First-principles data

CoCuPt$_{4}$Ru$_{2}$ (space group P4/mmm) was studied in LDA, where its density of states within about 0.2 eV of the Fermi level equals 1.365 states/eV per atom, its spin polarisation near the Fermi level equals -8.98 % and its largest spin moment on one atom equals 1.723 μB.

Within PET-OMAD-S (machine-learned potential), Ti5ZnCd2 (space group I4/mmm) is found to have a bulk modulus of 102 GPa.

AgCrP$_{2}$S$_{6}$ (space group P2/c) (uniaxial [001] strain of -2.4%) was studied in r²SCAN+rVV10 (remark: not the ground state), where its volume equals 20.0 Å³ per atom. In the lab, unstrained AgCrP2S6 (P2/c) shows a volume of 20.25 Å³/atom (293 K, diffraction).

RuSc$_{4}$ (space group R-3m) was studied in r²SCAN, where its density equals 4.456 g/cm³, its mean distance to the nearest neighbour equals 2.694 Å, its lattice constant a equals 4.936 Å, its lattice constant c equals 14.88 Å and its mean distance from the Sc site to its first shell of neighbours equals 3.124 Å.

AgBC$_{4}$N$_{4}$ (space group P-43m) was studied in LDA, where its volume equals 17.9 Å³ per atom.

Within r²SCAN, AlPd$_{7}$ (space group I4/mmm) (biaxially strained by +0.8% in the (001) plane) is found to have a volume of 14.8 Å³ per atom.

Within GGA-PBEsol, Fe$_{5}$MnPd$_{2}$ (space group Pmmm) (biaxially strained by +2% in the (001) plane) is found to have a net moment of 2.22 μB per atom.

Within r²SCAN, ScTiNb2Si2 (space group Ima2) is found to have a density of 5.315 g/cm³, a mean distance to the nearest neighbour of 2.690 Å, a lattice constant a of 7.217 Å, a lattice constant b of 7.998 Å, a lattice constant c of 14.50 Å and a mean distance from the Ti site to its 15 nearest neighbours of 3.149 Å.

Within r²SCAN+D3(BJ), C$_{4}$H$_{11}$NO$_{2}$ (space group P2$_{1}$/c) (external pressure of 4.5 GPa) is found to have a volume of 6.1 Å³ per atom. In the lab, C4H11NO2 (P21/c) at ambient pressure shows a volume of 7.95 Å³/atom (200 K, diffraction).

Hf$_{2}$NiSi$_{2}$ (space group C2/m) (biaxially strained by +2.4% in the (001) plane) was studied in HSE, where its density of states within about 0.2 eV of the Fermi level equals 0.311 states/eV per atom, its energy relative to the unstrained cell equals 14.45 meV/atom and its mean in-plane stress, positive in tension equals 6.425 GPa.

Within SCAN, IrSn (space group Cmcm) (remark: doubtful: it includes the strain energy of another functional's geometry) is found to have an energy of formation of -0.25 eV per atom.

BiCl$_{6}$Cr (space group C2) (120° spiral magnetic order) was studied in LDA, where its largest spin moment on one atom equals 2.834 μB and its energy relative to the parallel start equals -4.432 meV per Cr atom.

Within B3LYP, Bi$_{2}$CdSr$_{2}$ (space group Cmc2$_{1}$) is found to have a calculated smallest direct gap of 0.835 eV.

AlMn$_{2}$Pt (space group P4/mmm) was studied in r²SCAN+SOC (remark: not the ground state), where its net moment equals 1.85 μB per atom.

β-InSe (external pressure of 2 GPa) was studied in GW (G₀W₀@r²SCAN), where its calculated smallest direct gap equals 1.455 eV. In the lab, InSe (P63/mmc) shows a band gap of 1.34 eV (as the energy of the lowest free exciton, at 17 K, by optical absorption, on a single crystal).

Within vdW-DF2, Co$_{4}$GeHfZn$_{2}$ (space group P4/mmm) is found to have an energy of formation of -0.15 eV per atom.